DFT results

PBE predicts that Mg3P4Sb2 (space group P-43m) (+3.6% biaxial strain in the (001) plane) has a volume of 27.4 Å³ per atom.
PET-OMat-S (machine-learned potential) gives MgN2Si (space group Ima2) a volume of 12.0 Å³ per atom.
SevenNet-l3i5+D3(BJ) (machine-learned potential) gives LaO6Sn2Ta (space group C2/m) a volume of 15.6 Å³ per atom.
LDA predicts that ISbTa (space group P3m1) has a volume of 25.1 Å³ per atom.
PBE gives FePZr (space group P-62m) a volume of 14.3 Å³ per atom.
PBE predicts that SrAu2ZrSe4 (space group Imm2) has a volume of 28.1 Å³ per atom.
PBEsol predicts that O2SnZn (space group R-3m) (at 12 GPa) has a volume of 11.6 Å³ per atom.
PET-OMat-S (machine-learned potential) predicts that C3Si2Ti (space group P3m1) has a volume of 11.4 Å³ per atom.
PBEsol gives BiGeSbTe4 (space group C2/m) a volume of 29.6 Å³ per atom.
r2SCAN predicts that Ag2AlAu (space group P3m1) (at 2.5 GPa) has a volume of 16.5 Å³ per atom.
Stillinger-Weber (force field) predicts that wurtzite GaN (space group P63mc) (+1% uniaxial strain along [0001]) has a volume of 11.5 Å³ per atom. Experiment gives unstrained GaN (P63mc) a volume of 11.52 Å³/atom (diffraction).
PET-OMat-S (machine-learned potential) predicts that HTaV (space group Cm) (-2% biaxial strain in the (001) plane) has a volume of 11.3 Å³ per atom.